{"formula": "CdSb-type zinc monoarsenide", "xc": "PET-MAD-S 1.6 (machine-learned potential)", "cell volume per atom [A^3/atom]": 19.4, "experiment": "volume = 19.49 Å³/atom (300 K, diffraction)"}
{"formula": "BaCu₂GeSe₄", "sg": "I222", "xc": "r2SCAN", "cell volume per atom [A^3/atom]": 26.1}
{"formula": "NbMoCN", "sg": "R3m", "case": "at 10 GPa", "xc": "PET-OMAD-S (machine-learned potential)", "lowest ω_opt(Γ) (< 0 if imaginary) [cm^-1]": 185.9}
{"formula": "Ti₂TaNbC₄", "sg": "Pmm2", "xc": "vdW-DF3-opt1", "electronic density of states near the Fermi level (within about 0.2 eV) [states/eV per atom]": 0.304}
{"formula": "α-titanium", "sg": "P6₃/mmc", "case": "-2.4% uniaxial strain along [1-100], other dimensions held", "xc": "GFN1-xTB (tight binding)", "total energy per atom referenced to zero strain [meV atom⁻¹]": 6.146, "axial stress under uniaxial loading (tensile positive) [GPa]": -6.204}
{"formula": "Na3AgF3Br", "sg": "Pm-3m", "xc": "PBEsol", "ν_VRH": 0.305, "longitudinal sound velocity vl (polycrystalline) [km s⁻¹]": 3.993, "shear sound speed (polycrystalline) [km s⁻¹]": 2.114, "Debye temperature (elastic) [K]": 273.7}
{"formula": "CsLiHfBr₄Cl₂", "sg": "C2", "xc": "r2SCAN", "lowest ω_opt(Γ) (< 0 if imaginary) [cm^-1]": 23.89, "direction-averaged optical dielectric constant": 2.756, "isotropically averaged refractive index n(λ → ∞)": 1.660}
{"formula": "bromellite (beryllium oxide)", "case": "-1% uniaxial strain along [1-100]", "xc": "HSE06", "calculated minimum vertical band gap [eV]": 9.644, "experiment": "unstrained BeO (P63mc): band gap = 10.6 eV"}
{"formula": "CaAg₃Ga₂", "sg": "Cmmm", "case": "-1% biaxial strain in the (001) plane", "xc": "r2SCAN", "cell volume per atom [A^3/atom]": 19.2}
{"formula": "CsIn₂", "sg": "Imma", "xc": "HSE06", "incompressibility [GPa]": 16}
{"formula": "SrMgAg", "sg": "P4/nmm", "xc": "rev-vdW-DF2", "cell volume per atom [A^3/atom]": 28.0}
{"formula": "NiAlGe", "sg": "F4̄3m", "case": "+1.6% uniaxial strain along [110]", "xc": "PBEsol", "electronic density of states near the Fermi level (within about 0.2 eV) [states/eV per atom]": 0.344, "average band velocity magnitude at EF [10⁵ m/s]": 8.787, "total energy per atom referenced to zero strain [meV atom⁻¹]": 1.860, "axial stress under uniaxial loading (tensile positive) [GPa]": 2.511}
{"formula": "ordered Sn₀.₂₅Si₀.₇₅", "sg": "P3m1", "case": "-1% uniaxial strain along [0001]", "xc": "GW (G0W0 from r²SCAN)", "calculated band-gap energy [eV]": 0.54}
{"formula": "Cu₂CdSiSTe₂Se", "sg": "Cm", "case": "+3.6% shear strain between [100] and [010]", "xc": "GW (G0W0 from HSE06)", "calculated band-gap energy [eV]": 1.27}
{"formula": "hexagonal zinc sulfide", "case": "+3% shear strain between [0001] and [11-20]", "xc": "PET-OMat-S (machine-learned potential)", "total energy per atom referenced to zero strain [meV atom⁻¹]": 1.705, "shear stress [GPa]": 0.900}
{"formula": "NaCaBi", "sg": "F-43m", "xc": "PBEsol", "remark": "without LO-TO splitting", "maximum zone-center phonon frequency (no LO-TO splitting) [cm^-1]": 164}
{"formula": "Ga₂S₂Se", "sg": "I4₁md", "xc": "PBEsol", "calculated band-gap energy [eV]": 2.32}
{"formula": "SrPbSO₆", "sg": "P312", "xc": "BEEF-vdW", "lowest ω_opt(Γ) (< 0 if imaginary) [cm^-1]": 66.60}
{"formula": "YIrPO", "sg": "P4/nmm", "xc": "rSCAN", "electronic density of states near the Fermi level (within about 0.2 eV) [states/eV per atom]": 0.217}
{"formula": "NiPd3In8", "sg": "Pm-3m", "xc": "HSE06", "formation energy from the elements [eV/atom]": -0.46}
{"formula": "Ga₂TeSSe", "sg": "Cc", "xc": "HSE06", "calculated band-gap energy [eV]": 2.55}
{"formula": "Sc2ZnGa", "sg": "P4/mmm", "xc": "r2SCAN", "in-plane ρλ product [10⁻¹⁶ Ω m²]": 14.14, "product of resistivity and electron mean free path along the c direction [10⁻¹⁶ Ω m²]": 14.61}
{"formula": "CaCdO₂", "sg": "P3₁21", "case": "on the lattice of SrCdO2", "xc": "r2SCAN", "static k value": 12.3}
{"formula": "scandium arsenate", "sg": "I4₁/a", "xc": "r²SCANh", "calculated minimum vertical band gap [eV]": 5.570}